[BLYP] GaRhFeZr in F4̄3m, no. 216, (001) biaxial strain, ε = +0.75%: computed E_gap = 0.00 eV
[PBEsol+DMFT] Ni₂PtCoN in P4/mmm, no. 123 (remark: not the ground state): highest long-lived on-site d-electron moment in the paramagnetic (PM) phase = 0.921 Bohr magnetons, largest unscreened (instantaneous) d-shell local moment = 1.625 Bohr magnetons, quasiparticle mass enhancement factor m*/mb = 2.081
[r²SCAN+D3(BJ)-ATM] MgCdSnSe3 in Cm: volume per atom = 23.4 Å^3/atom
[DFT-HSE06] CaHgO2 in P63/mmc: computed E_gap = 3.88 eV
[DFT-HSE06] InZn₃LaBa in P3m1, no. 156: volume per atom = 27.9 Å^3/atom
[SCAN+rVV10] IrZrGe in P6̄2m, no. 189: density of states within about 0.2 eV of the Fermi energy = 0.493 states/eV per atom
[DFT-PBEsol] CuIrW₂ in I4/mmm, no. 139: heat of formation = 0.14 eV atom⁻¹
[revTPSS] InMg₅ in P6̄2m, no. 189: density of states within about 0.2 eV of the Fermi energy = 0.470 states/eV per atom
[DFT-r2SCAN] Pb₃Ge₅ in Amm2, no. 38, (010) biaxial strain, ε = +2.25%: volume per atom = 30.2 Å^3/atom
[mBEEF] alpha-Sn in Fd-3m: volume per atom = 35.2 Å^3/atom [experiment: volume 34.19 Å³/atom (diffraction)]
[DFT-HSE06] W₂Ti in P3̄m1, no. 164: computed E_gap = 0.00 eV
[DFT-HSE06] HfO2 in P42/nmc, -3.6% biaxial strain in the (001) plane, other dimensions held: computed E_gap = 6.29 eV [experiment: unstrained HfO2 (phase not stated): band gap 5.6 eV]
[DFT-HSE06] MgPd3Pt2 in P-3m1: density of states within about 0.2 eV of the Fermi energy = 0.547 states/eV per atom, C11 = 274.8 GPa, C12 = 152.1 GPa, C13 = 90.34 GPa, C33 = 346.8 GPa, C44 = 29.21 GPa
[r²SCAN+rVV10+SOC] PtSnS₂Te₂ in P2/m, no. 10, uniaxial [100] strain of -3.6%: density of states within about 0.2 eV of the Fermi energy = 0.095 states/eV per atom, strain energy Es = 2.203 meV/atom, longitudinal stress in uniaxial tension (+) or compression (−) = -0.712 GPa
[MACE-MPA-0+D3(BJ) (machine-learned potential)] Y2O2BrI in P4mm, +6.75% shear strain between [110] and [001] (remark: doubtful: it relaxed to a cell whose proportions differ from the given one's by over 8%; without LO-TO splitting): ω_max(Γ) = 506 cm-1
[PET-OMAD-S+D3(BJ) (machine-learned potential)] CuCOBr in Pmn21 (remark: without LO-TO splitting): ω_max(Γ) = 2097 cm-1